compound & space group & system & functional & remark & result & experimental value \\
\hline
rhombohedral CdMn3Se2Te2 & R3m & at 1 GPa & PBEsol & not the ground state & a 4.265 Å; c 41.92 Å; theoretical density 5.207 g/cm³; average nearest-neighbor distance 2.566 Å; shortest bond length from Se to its first coordination sphere 2.481 Å; largest Se–ligand distance in the first coordination shell 2.622 Å & - \\
monoclinic TiSn3S6Se2 & C2 & at 0.5 GPa & r²SCAN & - & a 12.58 Å; lattice parameter b 7.366 Å; c 7.361 Å; theoretical density 4.442 g/cm³; average nearest-neighbor distance 2.516 Å; shortest bond length from S to its first coordination sphere 2.389 Å & - \\
orthorhombic Cd4AsSe2I & Fmm2 & - & HSE06 & - & a 8.903 Å; lattice parameter b 8.910 Å; c 12.65 Å; theoretical density 5.357 g/cm³; average nearest-neighbor distance 2.654 Å & - \\
MnB4 & Immm & - & r²SCAN & - & a 2.948 Å; lattice parameter b 4.618 Å; c 5.346 Å; theoretical density 4.480 g/cm³; average nearest-neighbor distance 1.773 Å; shortest bond length from B to its first coordination sphere 1.704 Å & MnB4 (C2/m): density 4.45 g/cm³ (X-ray density) \\
hexagonal SrPdP & P6_3/mmc & - & PBEsol & - & a 4.095 Å; c 8.868 Å; theoretical density 5.804 g/cm³; average nearest-neighbor distance 2.656 Å & - \\
tetragonal ScZrBi & I4/mmm & (110)-plane biaxial strain: -1.5% & r²SCAN & - & a 4.233 Å; c 15.96 Å; theoretical density 8.017 g/cm³; average nearest-neighbor distance 2.965 Å; shortest bond length from Bi to its first coordination sphere 2.970 Å; largest Bi–ligand distance in the first coordination shell 3.121 Å & - \\
rhombohedral ordered In0.75Al0.25P & R-3m & uniaxial strain ∥ [0001]: +3% & r²SCAN & - & a 3.775 Å; c 38.51 Å; theoretical density 5.191 g/cm³; average nearest-neighbor distance 2.679 Å; shortest bond length from P to its first coordination sphere 2.580 Å; largest P–ligand distance in the first coordination shell 2.776 Å & - \\
trigonal BaZrPd2Sb2 & P-3m1 & - & r²SCAN & - & a 4.580 Å; c 8.239 Å; theoretical density 7.597 g/cm³; average nearest-neighbor distance 2.883 Å; shortest bond length from Sb to its first coordination sphere 2.727 Å; largest Sb–ligand distance in the first coordination shell 3.510 Å & - \\
monoclinic RuO4 & C2/c & at 3 GPa & HSE06+D3 & - & a 8.924 Å; lattice parameter b 4.242 Å; c 8.149 Å; theoretical density 3.980 g/cm³; average nearest-neighbor distance 1.668 Å; shortest bond length from Ru to its first coordination sphere 1.667 Å & RuO4 (monoclinic, C2/c) at ambient pressure: density 3.29 g/cm³ (298 K) \\
triclinic C6H16O14 & P-1 & at 0.5 GPa & HSE06+D3 & - & a 6.071 Å; lattice parameter b 6.877 Å; c 7.183 Å; theoretical density 2.032 g/cm³; average nearest-neighbor distance 1.049 Å; shortest bond length from H to its first coordination sphere 0.971 Å & - \\
orthorhombic GaBNAs & Cmm2 & - & rVV10 & - & a 3.340 Å; lattice parameter b 7.570 Å; c 5.741 Å; theoretical density 3.877 g/cm³; average nearest-neighbor distance 1.687 Å & - \\
rhombohedral In4Al3As4P3 & R3m & at 3 GPa & r²SCAN & - & a 4.067 Å; c 70.05 Å; theoretical density 4.631 g/cm³; average nearest-neighbor distance 2.465 Å; shortest bond length from P to its first coordination sphere 2.330 Å; largest P–ligand distance in the first coordination shell 2.538 Å & - \\
rhombohedral ordered Mg0.5Hg0.5Se & R3m & - & r²SCAN & - & a 4.303 Å; c 20.86 Å; theoretical density 5.702 g/cm³; average nearest-neighbor distance 2.603 Å & - \\
trigonal TiNb3S8 & P-3m1 & - & r2SCAN+D3(BJ) & - & a 6.745 Å; c 5.856 Å; theoretical density 4.196 g/cm³; average nearest-neighbor distance 2.446 Å & - \\
NbS3-I & - & (001)-plane biaxial strain: +0.8% & HSE06+D3 & - & a 4.988 Å; lattice parameter b 6.741 Å; c 9.225 Å; theoretical density 4.077 g/cm³; average nearest-neighbor distance 2.230 Å; shortest bond length from S to its first coordination sphere 1.990 Å & NbS3 (P-1): a = 4.963, b = 6.73, c = 9.144 Å (single crystal, single-crystal X-ray diffraction, on the paper's own axes); unstrained NbS3 (distorted ZrSe3 type, P-1): density 4.143 g/cm³ \\
trigonal Cs2YScSe4 & P-3m1 & (11-20)-plane biaxial strain: +2.4% & HSE06 & - & a 4.207 Å; c 16.95 Å; theoretical density 4.663 g/cm³; average nearest-neighbor distance 3.027 Å; shortest bond length from Sc to its first coordination sphere 2.783 Å; largest Sc–ligand distance in the first coordination shell 2.839 Å & - \\